DFT results

With PBEsol, we obtain for Nb2B (Cmcm) a logarithmically averaged phonon energy ħω_log of 23.5 meV, an intrinsic London penetration depth of 42 nm, a ξ_0 (clean limit) of 789 nm and a λ⟨ω²⟩ of 373 meV².

With HSE06+D3, we obtain for CuTe2I (P1) a cell volume per atom of 29.1 Å³/atom. Experimentally, CuTe2I (P21/c) has a volume of 30.99 Å³/atom (diffraction).